Computed values

At the DFT-PBEsol level, InAuZrTe3 in P-1 shows a calculated gap between the highest occupied and lowest unoccupied levels of 0.000 eV.
At the optB88-vdW level, neutral H in an interstitial position (H_i) in PdV2 in Fd-3m (calculated in a cell of 24 atoms) shows a near-Fermi-level density of states (DOS, window half-width ≈ 0.4 eV) of 0.915 states/eV per atom.
At the DFT-r2SCAN level, the (10-11) surface plane of Sn10Au4Ni in R-3m (7.9 Å thick) shows an avg. NN distance rNN of 2.698 Å, a film thickness t from the outermost nuclear positions of 6.755 Å and a minimum interatomic distance of 2.573 Å.
At the DFT-r2SCAN level, Hg substituting for Al in Sr3Al2Ge4 in C2/m (1 in 6) shows a ΔE_sub of 0.64 eV.
According to DFT-HSE06, the (100) surface plane of AlPd8Fe2 in C2/m (13.2 Å thick) has a work function of 4.31 eV.
At the vdW-DF2 level, the (100) surface plane of PdLa2O2 in I4/mmm (5.9 Å thick) shows a work function of 3.22 eV.
At the DFT (LDA) level, substitutional Mg on the In site (Mg_In) in Bi4InBa in F-43m (1 in every 4 substituted) (remark: doubtful: it includes the strain energy of another functional's geometry) shows a ΔE_sub of 0.22 eV.
At the r²SCAN+rVV10 level, double perovskite Ba2MoNiO6 in Fm-3m (remark: not the ground state) shows a maximum atom-resolved spin moment of 1.702 μ_B. In the lab, Ba2MoNiO6 (Fm-3m) shows an ordered moment of 2.04 μB (for Ni, neutron powder diffraction).
At the DFT-PBEsol level, substitutional Pb on the In site (Pb_In) in InAuCa in Pnma (12.5% Pb substitution) shows a near-Fermi-level density of states (DOS, window half-width ≈ 0.4 eV) of 0.463 states/eV per atom.
According to DFT-PBEsol, Ru4TiGe3 in I4/mmm has a C33 of 419.1 GPa, a C44 of 52.28 GPa, a Hill-averaged Poisson ratio of 0.347, a longitudinal acoustic velocity (polycrystalline average) of 5.861 km s⁻¹, an aggregate shear-wave velocity VS of 2.838 km s⁻¹ and a θD from the mean sound velocity of 398.4 K.
According to DFT-r2SCAN, Al3Ga2InSb6 in Pm has a calculated largest eigenvalue gap in the neighborhood of the Fermi level of 0.993 eV and a calculated gap between the highest occupied and lowest unoccupied levels of 0.993 eV.
According to DFT-HSE06, substitutional In on the vanadium site (In_V) in VTaO5 in Pnma (1 in every 4 substituted) has a calculated largest eigenvalue gap in the neighborhood of the Fermi level of 1.480 eV, a calculated gap between the highest occupied and lowest unoccupied levels of 1.158 eV, a total magnetization of the cell of 2 μ_B and a maximum atom-resolved spin moment of 0.709 μ_B.
At the rVV10 level, a nanosheet of KC2N5H4O6 in P1 (2 layers thick) (remark: doubtful) shows an E_vac − E_CBM of 3.75 eV.
At the DFT-HSE06 level, the (001) surface of TiPt4 in Imma (14.0 Å film) shows a work function of 4.73 eV.
At the DFT-r2SCAN level, the (110) surface plane of CuW4Ta5 in P4/mmm (4.5 Å thick) shows a surface formation energy of 2.88 J/m2.
At the DFT-r2SCAN level, a neutral vacant Al site (Va_Al) (site 2 of 3) in Al6PAs5 in P-4m2 (48-atom cell, μi = μi(pure element)) (remark: doubtful: the cell, or its vacuum, may be too small for this result) shows a formation energy E_f of 3.99 eV.
At the DFT-r2SCAN level, the (11-20) surface plane of HfCaO3 in R-3 (11.0 Å thick) shows an E_vac − E_CBM of 1.87 eV.
At the DFT-r2SCAN level, the (110) surface of Y2NiIn in P4/mmm (12.0 Å film) shows a near-Fermi-level density of states (DOS, window half-width ≈ 0.2 eV) of 0.647 states/eV per atom.
At the DFT-HSE06 level, a neutral vacant O site (Va_O) (2-fold site) in EuSeO3Cl in Pnma (calculated in a cell of 24 atoms) shows a near-Fermi-level density of states (DOS, window half-width ≈ 0.4 eV) of 0.233 states/eV per atom, a spin polarisation in the vicinity of the Fermi level of 99.22 %, a total magnetization of the cell of 26 μ_B and a maximum atom-resolved spin moment of 6.369 μ_B.
At the MACE-MPA-0 (machine-learned potential) level, Fe5Co2Ni5 in C2/m shows a B0 of 174 GPa.
At the DFT-PBEsol level, the (001) surface plane of Bi4Pt2Rh in C2/m (18.2 Å thick) shows a surface formation energy of 1.13 J/m2.
At the DFT-PBEsol level, substitutional Zn on the Al site (Zn_Al) (5-fold site) in Al3Ag2La2 in C2/m (1 in every 12 substituted) shows a near-Fermi-level density of states (DOS, window half-width ≈ 0.4 eV) of 0.651 states/eV per atom.
According to HSE12s, substitutional As on the Ga site (As_Ga) in Ga2Mo2C in P63/mmc (1 in every 16 substituted) has a near-Fermi-level density of states (DOS, window half-width ≈ 0.4 eV) of 0.293 states/eV per atom.
According to DFT-PBEsol, the (001) surface plane of RhLaGe2 in Cmcm (6.5 Å thick) has a near-Fermi-level density of states (DOS, window half-width ≈ 0.2 eV) of 0.591 states/eV per atom.